Within PBEsol, Zr2InC MAX phase is found to have a room-temperature resistivity of 14.6 micro-ohm cm.

Within MS1, Sr2BaGa in P4mm, #99 is found to have a mean density of states in a window of roughly ±0.2 eV centred on EF of 0.701 states/eV per atom and a mean Fermi speed of 3.351 10⁵ m/s.

Cr2AlB in P63/mmc, #194 (+0.8% strain applied along the [11-20] axis) was studied in HSE06, where its lowest optical phonon frequency at Γ (imaginary shown as negative) equals 139.7 1/cm.

Mg2CdZn2Se5 in I-4m2, #119 was studied in PBEsol (remark: without LO-TO splitting), where its highest-frequency Γ mode without LO–TO splitting equals 330 1/cm.

Pt3Au2Cu in P-3m1, #164 was studied in HSEsol, where its mean density of states in a window of roughly ±0.2 eV centred on EF equals 0.338 states/eV per atom.

Within r²SCAN+SOC, Y2In2GaN5 in R-3m (-2.25% biaxial strain in the (10-10) plane, other dimensions held) is found to have a strain energy of 18.24 meV atom⁻¹ and a direction-averaged in-plane stress σip (positive for tension) of -10.78 GPa.

Within B3LYP, alpha-PtO2 in P63mc, #186 (-2% isotropic strain within the (0001) plane) is found to have a calculated band-gap energy of 3.47 eV. In the lab, PtO2 (P-3m1) shows a band gap of 1.8 eV (nanostructure, quoted from Jin et al.).

Within TASK, InAsS4 in I-4 is found to have an electron effective mass m* of 1.01 m0.

post-perovskite MgGeO3 in Cmcm (+1.5% uniaxial strain along [010]) was studied in HSE06, where its calculated Eg^dir equals 4.660 eV. When unstrained MgGeO3 (Pbca) is measured, the optical gap is 5.68 eV (polycrystal, 295 K, diffuse reflectance).

Within PBEsol, LaHfAu2Ga2 in P-6m2 is found to have a ΔEf of -0.70 eV atom⁻¹.

Within Stillinger-Weber (force field), Zn4Hg2Se4TeS in Cm, #8 is found to have a volume of 24.8 Å³/atom.

YScAu2Ge2 in P3m1, #156 ((0001) plane strained biaxially by +1.6%, remaining dimensions unchanged) was studied in PET-OMat-S (machine-learned potential) (remark: without LO-TO splitting), where its highest-frequency Γ mode without LO–TO splitting equals 212 1/cm.

Within PBEsol, RbPbTlBr6 in P312, #149 (+1.5% isotropic strain within the (11-20) plane) is found to have a strain energy of 0.484 meV atom⁻¹ and a direction-averaged in-plane stress σip (positive for tension) of 0.132 GPa.

KSbO2 in C2/c, #15 was studied in PET-OMAD-S (machine-learned potential), where its lowest optical phonon frequency at Γ (imaginary shown as negative) equals 26.88 1/cm.

Within PBEsol, K2PbSnSb2 in P3m1, #156 (remark: doubtful) is found to have a static relative permittivity of 16.1.

Sc2VPO8 in I-4m2, #119 was studied in SCAN+rVV10, where its volume equals 11.1 Å³/atom.

Within GW (G₀W₀@r²SCAN), Si2STeSe2 in Cm, #8 is found to have a calculated band-gap energy of 3.02 eV.

CdPb4S5 in Immm was studied in AK13, where its mh* (harmonic average over directions) equals 0.339 m0.

Within PBEsol, ordered Sc0.5Al0.5N in I41/amd, #141 (external pressure of 8 GPa) (remark: without LO-TO splitting) is found to have a highest-frequency Γ mode without LO–TO splitting of 658 1/cm.

Within rVV10, YClBr2 in C2/m, #12 (+1.5% isotropic strain within the (001) plane) is found to have a lowest optical phonon frequency at Γ (imaginary shown as negative) of 39.73 1/cm.

hexagonal perovskite Ba5Ta4O15 (+3% isotropic strain within the (0001) plane) was studied in r²SCAN, where its volume equals 14.9 Å³/atom. As measured, unstrained Ba5Ta4O15 (P-3m1) has a volume of 14.29 Å³/atom (298 K, diffraction).

Nb4Ir4Ga2BiSb in I-4 was studied in r²SCAN+rVV10, where its volume equals 19.1 Å³/atom.

Within HSE06, NaSr2LaSe4 in P2/m, #10 (-0.5% isotropic strain within the (001) plane) is found to have a calculated band-gap energy of 2.26 eV.

Within vdW-DF-C09, In3AlP2Sb2 in Pmm2, #25 is found to have a ΔEf of -0.12 eV atom⁻¹.

Within CAM-B3LYP, wurtzite BAs in P63mc (-3% uniaxial strain along [0001]) is found to have a calculated band-gap energy of 4.50 eV. Experiment gives unstrained BAs (cubic, F-43m) a band gap of 1.81 eV.

TiCu2Al2 in I4/mmm, #139 was studied in MACE-MPA-0 (machine-learned potential) (remark: without LO-TO splitting), where its highest-frequency Γ mode without LO–TO splitting equals 302 1/cm.

Within HSE06, SnCd4Se2Te3 in R3m (remark: doubtful: it includes the strain energy of another functional's geometry) is found to have a ΔEf of -0.43 eV atom⁻¹.

Within DSH, Ba2LaTaSe6 in R-3, #148 is found to have a calculated Eg^dir of 1.610 eV.

Within rSCAN, Ta7Pt in I4/mmm (-1.5% uniaxial strain along [100], other dimensions held) is found to have a mean density of states in a window of roughly ±0.2 eV centred on EF of 0.661 states/eV per atom.

Sc3Se2S2 in C2/m (+3% biaxial strain in the (001) plane) was studied in HSE06, where its mean density of states in a window of roughly ±0.2 eV centred on EF equals 0.246 states/eV per atom, its strain energy equals 17.21 meV atom⁻¹ and its direction-averaged in-plane stress σip (positive for tension) equals 4.106 GPa.

Cu2CdPbS4 in I-42m, #121 (lattice fixed to that of Cu2CdGeS4) was studied in HSE06, where its calculated band-gap energy equals 0.40 eV.

PtSi4C4Sn in P3m1, #156 was studied in BLYP, where its volume equals 13.7 Å³/atom.